Simulation summary

crystal & space group & system & method & remark & work function [eV] & observed \\
\hline
pseudomorphic niobium film two atomic layers thick on (110)-oriented tungsten & - & - & RPBE & the added element's arrangement is assumed & 4.50 & - \\
platinum (111) surface & #225 & reconstruction not included & r²SCAN+rVV10 on rescaled PBEsol geometries & not checked against measurements & 5.83 & work function = 5.7 eV (fcc, (111) face) \\
nickel monosilicide (001) surface & #62 & outer planes as cut: Si/Ni/Ni/Si at depths of 0.0/0.6/1.3/1.9 Å, axes: 5.2 × 3.4 × 5.6 Å & RPBE//rev-vdW-DF2 & not checked against measurements & 4.42 & NiSi (Pnma): work function = 4.84 eV \\
rhodium monosilicide (011) surface & #62 & outer planes as cut: Rh2/Si2/Si2/Rh2 at depths of 0.0/0.7/1.8/2.5 Å, axes: 5.6 × 3.1 × 6.4 Å & RPBE//rev-vdW-DF2 & not checked against measurements & 4.24 & - \\
MoSi2 & I4/mmm & (001) surface, outer planes as cut: Mo/Si/Si/Mo at depths of 0.0/1.3/2.6/3.9 Å, axes: 3.2 × 3.2 × 7.9 Å & RPBE//rev-vdW-DF2 & not checked against measurements & 3.70 & MoSi2 (I4/mmm): work function = 4.73 eV \\
dinickel silicide (001) surface & #62 & outer planes as cut: Ni/Si/Ni/Ni at depths of 0.0/0.6/1.0/1.9 Å, axes: 5.0 × 3.7 × 7.0 Å & r²SCAN+rVV10//rev-vdW-DF2 & not checked against measurements & 4.77 & Ni2Si (Pnma): work function = 4.9 eV \\
zirconium trialuminide (103) surface & #139 & outer planes as cut: Al/Al/Zr/Al at depths of 0.0/0.4/0.8/1.2 Å, axes: 4.0 × 4.0 × 17.3 Å & optB88-vdW//rev-vdW-DF2 & not checked against measurements & 3.95 & ZrAl3 (phase not stated): work function = 3.31 eV (1400 K, approximate) \\
Rh(111) & - & - & r²SCAN+rVV10 & the slab's magnetism may be an artefact & 5.21 & - \\
tantalum disilicide (0001) surface & #181 & - & RPBE//rev-vdW-DF2 & not checked against measurements & 4.10 & TaSi2 (P6222): work function = 4.71 eV (298 K) \\
elemental ruthenium (30$\bar{3}$1) surface & #194 & miscut from (10$\bar{1}$0), no reconstruction, short first interlayer spacing on the terrace, lowest-energy step-edge termination (PBEsol), minimum coordination number 8 at Ru & r²SCAN+rVV10 on rescaled PBEsol geometries & not checked against measurements & 4.90 & Ru (hexagonal close packed, P63/mmc): work function = 4.71 eV \\
niobium trialuminide (101) surface & #139 & outer planes as cut: Al/Al/Nb/Al at depths of 0.0/0.9/1.8/2.6 Å, axes: 3.8 × 3.8 × 8.6 Å & r²SCAN+rVV10//rev-vdW-DF2 & not checked against measurements & 3.89 & - \\
Al3Ta & I4/mmm & (100) surface, axes: 3.8 × 3.8 × 8.6 Å & RPBE//rev-vdW-DF2 & not checked against measurements & 4.25 & Al3Ta (phase not stated): work function = 3 eV (1500 K, approximate) \\
titanium disilicide (010) surface & #70 & outer planes as cut: Si/Ti/Si/Si at depths of 0.0/0.7/1.4/2.1 Å, axes: 4.8 × 8.3 × 8.5 Å & rev-vdW-DF2 & not checked against measurements & 4.70 & TiSi2 (Fddd): work function = 3.95 eV \\
copper (221) surface & #225 & vicinal to (111), no surface reconstruction & r²SCAN+rVV10 on rescaled PBEsol geometries & not checked against measurements & 4.62 & Cu (Fm-3m): work function = 4.4 eV (clean surface) \\
Rh2Si & Pnma & (101) surface, outer planes as cut: Si/Rh/Rh/Rh at depths of 0.0/0.2/0.5/0.7 Å, number 1 by rising energy of 2 such terminations, which differ deeper down, axes: 5.5 × 3.9 × 7.4 Å & rev-vdW-DF2 & not checked against measurements & 5.02 & - \\
diplatinum silicide (211) surface & #139 & outer planes as cut: Si/Pt/Pt/Si at depths of 0.0/0.4/1.3/1.7 Å, axes: 4.0 × 4.0 × 6.0 Å & RPBE//rev-vdW-DF2 & not checked against measurements & 4.48 & Pt2Si (I4/mmm): work function = 5.6 eV \\